Simulation summary

## Li2AsPS6 (space group Cm)
PBE results
V/N: 22.5 Å3/atom

## RuMo intermetallic (space group R3̄m, no. 166)
MACE-MPA-0 (machine-learned potential) results
V/N: 14.9 Å3/atom

## tin arsenide Sn₄As₃ (space group R3̄m, no. 166), +1.2% strain applied along the [11̄00] axis
optB88-vdW results
V/N: 27.8 Å3/atom
measured: unstrained Sn4As3 (R-3m): volume = 24.76 Å³/atom (diffraction)

## ClF₆K₂Pb (space group Fm3̄m, no. 225)
PET-OMAD-S (machine-learned potential) results
V/N: 21.1 Å3/atom

## rhombohedral Sb (space group R3̄m, no. 166), (0001) biaxial strain, ε = +2.4%
r2SCAN results
V/N: 32.1 Å3/atom
measured: unstrained Sb (R-3m): volume = 30.14 Å³/atom (diffraction)

## Ge₃SiSn₂ (space group P3m1, no. 156)
PBEsol results
V/N: 26.1 Å3/atom

## calcium iron niobium oxide Ca₂FeNbO₆ (space group P4/mmm, no. 123)
SevenNet-0 (machine-learned potential) results
V/N: 12.7 Å3/atom

## Cd₄SSe₂Te (space group P3m1, no. 156), (0001) biaxial strain, ε = +1%
r2SCAN results
V/N: 29.8 Å3/atom

## yttrium scandium nitride YSc₂N₃ (space group P3̄m1, no. 164), (0001) biaxial strain, ε = -4.5%
MACE-MPA-0 (machine-learned potential) results
V/N: 11.7 Å3/atom

## rhombohedral GeSe
PBEsol results
V/N: 21.9 Å3/atom
measured: GeSe (Pnma): volume = 22.57 Å³/atom (diffraction)

## Co₃Ni₄Cu₃ intermetallic (space group P3m1, no. 156)
EAM (force field) results
V/N: 11.3 Å3/atom

## infinite-layer SrFeO2 (space group P4/mmm), spins ferromagnetic
optB88-vdW results
V/N: 13.4 Å3/atom
measured: SrFeO2 (P4/mmm): volume = 13.84 Å³/atom (diffraction)

## titanium sulfide TiS₂ (space group P3̄m1, no. 164), +0.75% strain applied along the [112̄0] axis
GFN1-xTB (tight binding) results
remark: doubtful: it relaxed to a cell whose proportions differ from the given one's by over 8%
V/N: 17.4 Å3/atom
measured: unstrained TiS2 (P-3m1): volume = 18.96 Å³/atom (diffraction)

## CuZn5O6 (space group Cm)
r2SCAN results
V/N: 11.7 Å3/atom

## BaSr2Zr3O9 (space group P4/mmm)
PBEsol results
V/N: 14.3 Å3/atom

## TiTaCAl (space group R3m), +1.5% uniaxial strain along [11-20]
PET-MAD-S 1.6 (machine-learned potential) results
V/N: 14.1 Å3/atom